Task: estimate the MACE-MPA-0 (machine-learned potential) result for orthorhombic HfTa2NbO8 [No. 44].
Answer: volume per atom 12.3 Å3/atom

Task: estimate the GGA-PBE result for LiAsF6 [R-3].
Answer: volume per atom 12.8 Å3/atom

Task: estimate the PET-OMat-S (machine-learned potential) result for rhombohedral CoNi2TeO6 [No. 146] (under biaxial strain of +3% in the (0001) plane).
Answer: volume per atom 11.2 Å3/atom

Q: What does GGA-PBEsol give for Mg2SnGeN4 [Pc] (-2% uniaxial strain along [001])?
A: The volume per atom is 12.7 Å3/atom.

Task: estimate the GGA-PBEsol result for AlGaSe3 [R32].
Answer: volume per atom 20.8 Å3/atom

Task: estimate the vdW-DF2 result for tetragonal Ga3P2As [No. 119].
Answer: volume per atom 23.8 Å3/atom

Task: estimate the CHGNet 0.3.0 (machine-learned potential) result for wurtzite AlAs.
Answer: volume per atom 23.5 Å3/atom
As measured, AlAs (F-43m) has a volume of 22.67 Å³/atom (diffraction).

Q: What does DFT-LDA give for cubic GaN?
A: The volume per atom is 11.5 Å3/atom.
Experimentally, GaN (P63mc) has a volume of 11.52 Å³/atom (diffraction).

Task: estimate the PET-OMAD-S (machine-learned potential) result for Hf5Al2C3 [R-3m].
Answer: volume per atom 15.5 Å3/atom

Q: What does MACE-MPA-0 (machine-learned potential) give for Na2PtH4 [I4/mmm]?
A: The volume per atom is 13.5 Å3/atom.
When Na2PtH4 (I4/mmm) is measured, the volume is 13.49 Å³/atom (diffraction).

Task: estimate the GGA-PBE result for trigonal ZrGeSi2O8 [No. 143] (at 2 GPa).
Answer: volume per atom 18.0 Å3/atom

Task: estimate the r²SCAN+D3(BJ) result for tetragonal MgSn5O6 [No. 99] (under biaxial strain of -0.75% in the (001) plane).
Answer: volume per atom 17.2 Å3/atom

Q: What does GFN1-xTB (tight binding) give for orthorhombic TaWMo2Se8 [No. 25] (under biaxial strain of +1% in the (010) plane)?
A: The volume per atom is 19.4 Å3/atom.

Q: What does GGA-PBEsol give for MoSiC2 [P3m1] (+3% biaxial strain in the (11-20) plane)?
A: The volume per atom is 11.8 Å3/atom.

Q: What does GGA-PBE give for tetragonal Li3Mn2Zn3 [No. 99]?
A: The volume per atom is 15.2 Å3/atom.

Q: What does GGA-PBEsol give for NbGa3 [I4/mmm]?
A: The volume per atom is 15.4 Å3/atom.
In experiments on it, the volume is 15.69 Å³/atom (diffraction).